Calculated properties

Ta2IrO6 (space group P-3m1) was studied in DFT-HSE06, where its volume equals 10.3 Å³/atom.

BaAl$_2$NbO$_6$ (space group I$\bar{4}$2m) was studied in DFT-PBEsol, where its volume equals 10.6 Å³/atom.

In$_2$B$_2$N$_3$Sb (space group Imm2) was studied in PET-OMat-S (machine-learned potential), where its volume equals 19.3 Å³/atom.

Mg$_4$Ta$_2$O$_9$ (space group P3c1) was studied in MACE-MPA-0 (machine-learned potential), where its volume equals 11.2 Å³/atom. In experiments on Mg4Ta2O9 (P-3c1), the volume is 10.82 Å³/atom (diffraction).

C$_4$H$_{12}$Br$_4$CuN$_2$ (space group C2/c) (under an applied pressure of 9 GPa) was studied in rVV10 (remark: doubtful: the cell isn't fully relaxed), where its volume equals 9.4 Å³/atom.

MgCoGa (space group P4/nmm) was studied in DFT-PBEsol, where its volume equals 15.5 Å³/atom.

Within GFN1-xTB (tight binding), Al8P5As3 (space group Amm2) (Amm2 order with 38% unlike pairs) is found to have a volume of 21.5 Å³/atom.

Au$_6$In$_2$Ag (space group C2/m) was studied in WC, where its volume equals 18.4 Å³/atom.

Co$_4$Rh (space group I4/m) (under an applied pressure of 8 GPa) was studied in PET-OMat-S (machine-learned potential), where its volume equals 10.6 Å³/atom.

Sr$_3$Ca$_3$HfO$_8$ (space group C2/m) was studied in DFT-HSE06, where its volume equals 16.0 Å³/atom.

Ga$_6$BN$_2$As$_5$ (space group Cm) was studied in PET-OMat-S (machine-learned potential), where its volume equals 18.5 Å³/atom.

Ca$_2$NbN$_3$ (space group C2/c) ((010)-plane biaxial strain: -3%) was studied in SevenNet-l3i5+D3(BJ) (machine-learned potential), where its volume equals 14.9 Å³/atom.

Co$_2$SSe (space group I$\bar{4}$2d) was studied in PET-OMat-S (machine-learned potential), where its volume equals 16.8 Å³/atom.

SnGe$_3$Se$_4$ (space group Pmmm) was studied in DFT-PBEsol, where its volume equals 22.7 Å³/atom.

Within MACE-MPA-0 (machine-learned potential), Au3TaS3Te (space group R3m) is found to have a volume of 27.2 Å³/atom.

BaSrScNbO$_6$ (space group R3) was studied in DFT-HSE06, where its volume equals 13.5 Å³/atom.

Within TM, PdAuIn2 (space group P-3m1) is found to have a volume of 20.9 Å³/atom.

Rh8Li3ZnGe4 (space group I4/mmm) was studied in GAM, where its volume equals 13.4 Å³/atom.

Within DFT-PBEsol, Ta$_5$Fe$_4$Cu (space group P4/mmm) is found to have a volume of 14.0 Å³/atom.

CaAu$_2$GeS$_2$Se$_2$ (space group C2) was studied in HSE06+D3, where its volume equals 25.1 Å³/atom.

Within PET-OMat-S (machine-learned potential), Zr$_4$Ir$_2$Co (space group R$\bar{3}$m) ((0001)-plane biaxial strain: -2%) is found to have a volume of 19.1 Å³/atom.

Ti3Sn (space group Cmcm) (-1.5% biaxial strain in the (001) plane) was studied in PET-MAD-S 1.6 (machine-learned potential), where its volume equals 17.6 Å³/atom.

Within PET-OMAD-S (machine-learned potential), Zr$_2$Nb$_4$Mo$_2$Si$_3$Ge (space group C2) is found to have a volume of 16.4 Å³/atom.

orthorhombic perovskite KNbO$_3$ (under an applied pressure of 10 GPa) was studied in PET-OMAD-S+D3(BJ) (machine-learned potential), where its volume equals 11.9 Å³/atom. Experimentally, KNbO3 (Amm2) at ambient pressure has a volume of 12.94 Å³/atom (diffraction).